First-principles data

## intermetallic HfZrZnGa (space group I4̄m2)
r2SCAN+SOC results
remark: doubtful: it includes the strain energy of another functional's geometry
formation enthalpy: -0.4 eV/atom

## HgZn₂SeTe₂ (space group Imm2)
Stillinger-Weber (force field) results
incompressibility: 54 GPa

## Be₂C₃ (beryllium carbide) (space group Pnnm), uniaxially strained by +3.6% along [010], zero transverse strain
PET-OMAD-S (machine-learned potential) results
strain energy: 8.340 meV/atom
uniaxial stress σ (positive in tension): 8.978 GPa

## LuSc₅N₆ (lutetium scandium nitride) (space group P3̄m1)
HSE06 hybrid DFT results
formation enthalpy: -2.0 eV/atom

## K₂Li₃I₅ (potassium lithium iodide) (space group C2/m), [001], [010] shear strain component = +5.4%
r2SCAN meta-GGA results
calculated direct band gap: 4.624 eV

## In₃Ga₂P₃As₂ (space group R3m)
r2SCAN meta-GGA results
remark: without LO-TO splitting
maximum zone-center phonon frequency (no LO-TO splitting): 363 cm-1

## Ga₃NAs₂ (space group P3m1)
PET-OMat-S (machine-learned potential) results
remark: without LO-TO splitting
maximum zone-center phonon frequency (no LO-TO splitting): 573 cm-1

## MgZnO₂ (magnesium zinc oxide) (space group R3m), at 4 gigapascals
DFT-LDA results
calculated direct band gap: 1.730 eV
experiment: MgZnO2 (alloy, P63mc): band gap 4.5 eV (film)

## CsTlBr₂ (cesium thallium bromide) (space group R3̄m)
DFT-LDA results
remark: doubtful
mh* (harmonic average over directions): 1.393 m_e

## SrLaAgSSe₂ (space group Cmcm)
PET-OMAD-S (machine-learned potential) results
incompressibility: 44 GPa

## VNi₂Si₂ (vanadium nickel silicide) (space group P4/mbm)
DFT (PBEsol) results
bulk resistivity at room temperature: 41 uOhm cm

## CaMgAu₂Si (calcium magnesium gold silicide) (space group I4̄m2)
MACE-MPA-0 (machine-learned potential) results
G_VRH: 19.13 GPa
Hill Young's modulus EH: 52.33 GPa
elastic constant C11: 78.92 GPa
elastic constant C12: 54.72 GPa
elastic constant C13: 58.00 GPa
elastic constant C33: 100.9 GPa

## NaGeO₆I (space group P312), -1% (0001) biaxial strain
r2SCAN meta-GGA results
average volume per atom: 12 Å³/atom

## Ti₂SnGeO₈ (space group Cmmm)
evGW0@r2SCAN results
calculated direct band gap: 3.558 eV

## ScInZr₂B₄ (scandium indium zirconium boride) (space group Cmmm)
HISS results
calculated bandgap: 0.0 eV

## Ga₂PN (space group Pmc2₁)
OFR2 results
remark: doubtful: it includes the strain energy of another functional's geometry
alloy formation enthalpy from the P63mc parent compounds GaN and GaP: 163.9 meV/atom

## Sb2AsSe (space group C2/m)
HSE06 hybrid DFT results
average volume per atom: 25 Å³/atom

## SrBi₂HfO₆ (strontium bismuth hafnium oxide) (space group R3)
HSE12 results
calculated bandgap: 4.7 eV

## B3P2Sb (space group P3m1)
HISS results
average volume per atom: 13 Å³/atom

## Be₄Se₃O (space group P4̄3m)
r2SCAN+D4 results
static dielectric constant κ: 10

## intermetallic Ta₈Al (space group I4/mmm), +1% (001) biaxial strain
HSE06 hybrid DFT results
calculated bandgap: 0.0 eV

## MgPb₃Sn₂Te₆ (magnesium lead tin telluride) (space group C2/m)
DFT (PBEsol) results
formation enthalpy: -0.4 eV/atom

## intermetallic KRb₃Sr₄Bi₄ (space group I4mm)
HSE06 hybrid DFT results
cell parameter a: 8.104 Å
lattice parameter c: 17.46 Å
density ρ: 4.292 g/cm³
⟨dNN⟩: 3.480 Å
mean nearest-neighbour (NN) distance of bismuth for a coordination number of 5: 3.443 Å

## YInCu₂O₄ (yttrium indium copper oxide) (space group P6̄m2), 2/2 superlattice
DFT (PBEsol) results
density ρ: 5.681 g/cm³
⟨dNN⟩: 1.917 Å
cell parameter a: 3.421 Å
lattice parameter c: 22.78 Å
mean nearest-neighbour (NN) distance of yttrium for a coordination number of 6: 2.242 Å
mean nearest-neighbour (NN) distance of indium for a coordination number of 6: 2.216 Å

## intermetallic Ru₂PtGa₄ (space group I4/mmm)
HSE06 hybrid DFT results
average volume per atom: 15 Å³/atom

## RbBrF₂ (space group R3̄m)
HSE06 hybrid DFT results
average volume per atom: 28 Å³/atom

## Y₂InAlS₆ (yttrium indium aluminum sulfide) (space group R3)
TM results
average volume per atom: 22 Å³/atom

## MgCd₄S₃Te₂ (space group R3m)
MACE-MPA-0 (machine-learned potential) results
G_VRH: 13.55 GPa
Hill Young's modulus EH: 36.66 GPa
elastic constant C11: 60.70 GPa
elastic constant C12: 34.57 GPa
elastic constant C13: 27.93 GPa
elastic constant C33: 71.27 GPa

## intermetallic Ti₄Rh (space group R3̄m)
PBEsol+DMFT results
calculated bandgap: 0.0 eV

## In₂GaAlP₄ (indium gallium aluminum phosphide) (space group Pm)
PBEsol+SOC results
remark: doubtful: it includes the strain energy of another functional's geometry
formation enthalpy: -0.3 eV/atom

## NaLiAg₂HfS₄ (space group P4̄2m), -2% (001) biaxial strain
rev-vdW-DF2 results
strain energy: 4.307 meV/atom
mean biaxial stress (tension positive): -1.507 GPa

## Hf₂S₂SeTe (space group P3m1)
rVV10 results
formation enthalpy: -1.3 eV/atom